First-principles data

Calculations on neutral Vac_V (site 1 of 4) in AlV15 (Pm-3m, cubic) (32 atoms/cell) with HSE06 yield a N(E) within ~0.4 eV of EF of 0.930 states/eV per atom.
Calculations on Pb4GeTe5 (I4, tetragonal) with HSEsol yield a computed band-gap energy of 1.22 eV.
Calculations on a (10-10)-oriented InGeO3 surface (P-31m, trigonal) (thickness t = 9.2 Å) with PBEsol yield an electron affinity of 4.48 eV.
With r²SCAN+D3(BJ), we obtain for a neutral Se-on-Pt antisite (site 2 of 3) in Pt5Se8Te2 (P-3m1) (45-atom cell) a mean outward relaxation of the nearest neighbours around the defect of 0.142 Å and a maximum host-atom displacement of 0.146 Å.
Calculations on Al4CuMo (P4/mmm, tetragonal) with PET-OMAD-S (machine-learned potential) (remark: without LO-TO splitting) yield a highest Γ-point phonon frequency of 339 cm-1.
Calculations on a (110)-oriented Cu2Tl2GeTe4 surface (Fmm2, orthorhombic) (thickness t = 8.3 Å) with HISS yield an electron affinity of 4.14 eV.
With HSE06, we obtain for a (11-20)-oriented PtBaTeO6 surface (P312, trigonal) (thickness t = 7.9 Å) (remark: doubtful: the cells may differ in a second way, such as a distortion that only some of them made, so their differences needn't come from the stated change) a computed band-gap energy of 2.15 eV.
With rVV10, we obtain for As2Sb2Te2Se (P21/m) a formation energy referenced to the R-3m phases of As2Sb2Te3 and As2Sb2Se3 of 13.73 meV per atom.
Calculations on BiSbS2I2 (Pmn21, orthorhombic) with r²SCAN+D3(BJ) yield an atomic volume of 30.6 Å^3/atom.
With r²SCAN+rVV10, we obtain for CrNb4N5 (I4/m, tetragonal) (remark: doubtful: it includes the strain energy of another functional's geometry) a formation enthalpy of -1.16 eV/atom.
Calculations on As_Se (site 2 of 2) in W3Se2Te4 (P3m1, trigonal) (sublattice concentration 1/8) with LDA (remark: doubtful: it includes the strain energy of another functional's geometry) yield a ΔE_sub of 1.34 eV.
With BLYP, we obtain for neutral V_Ge in lutetium pyrogermanate (C2/m, monoclinic) (33 atoms/cell) a cell spin magnetic moment of 4 μB and a highest spin magnetic moment among all atomic sites of 0.881 μB.
With HISS, we obtain for a (10-10)-oriented Cu2Mg surface (P63/mmc, hexagonal) (thickness t = 12.8 Å) an electron work function of 3.73 eV.
With PBEsol, we obtain for a (110)-oriented tungsten mononitride surface (Pm-3m, cubic) (thickness t = 6.7 Å) a N(E) within ~0.2 eV of EF of 0.556 states/eV per atom.
Calculations on Cu_Ni (site 1 of 4) in Ni9PtCo2 (P4/mmm, tetragonal) (5.56% Cu substitution) with PBEsol yield a N(E) within ~0.4 eV of EF of 1.384 states/eV per atom, a spin polarization near the Fermi level of -62.73 %, a cell spin magnetic moment of 17.81 μB and a highest spin magnetic moment among all atomic sites of 1.742 μB.
With WC, we obtain for PdBaS2 (Cmcm, orthorhombic) a formation enthalpy of -1.37 eV/atom.
With mBEEF, we obtain for In_Al in lanthanum aluminate (Imma, orthorhombic) (sublattice concentration 1/12) (remark: doubtful: it includes the strain energy of another functional's geometry) a ΔE_sub of 5.31 eV.
Calculations on Pd3Te4 (C2/m, monoclinic) with rev-vdW-DF2 (remark: doubtful: it includes the strain energy of another functional's geometry) yield a formation enthalpy of -0.33 eV/atom.
Calculations on InCaGe (P63/mmc, hexagonal) with r²SCAN+SOC yield a N(E) within ~0.4 eV of EF of 0.188 states/eV per atom.
Calculations on a (100)-oriented TiSc4N4 surface (I4/m, tetragonal) (thickness t = 10.4 Å) with HSE06 yield a N(E) within ~0.2 eV of EF of 0.335 states/eV per atom.
Calculations on Po_Te in ZrCu2SSeTe (P-1, triclinic) (sublattice concentration 1/4) with r²SCAN+SOC yield a computed max. energy gap near EF of 0.221 eV and a computed ε(lowest unoccupied) − ε(highest occupied) of 0.221 eV.
With r2SCAN, we obtain for a (001)-oriented Ta2Hf2C3 surface (C2/m, monoclinic) (thickness t = 15.9 Å) an average distance from each atom to its closest neighbor of 2.162 Å, a geometric slab thickness excluding atomic radii of 14.19 Å and a min. internuclear distance of 2.015 Å.
Calculations on Heusler GaMnCo2 with rSCAN yield a computed band-gap energy of 0.00 eV. As measured, GaMnCo2 (Fm-3m) has a band gap of 0 eV (a metal, no gap).
With PBEsol, we obtain for Al3ZnTi2 (Cmmm, orthorhombic) a lowest optical-branch frequency at the BZ center (negative for an imaginary mode) of 150.5 cm-1.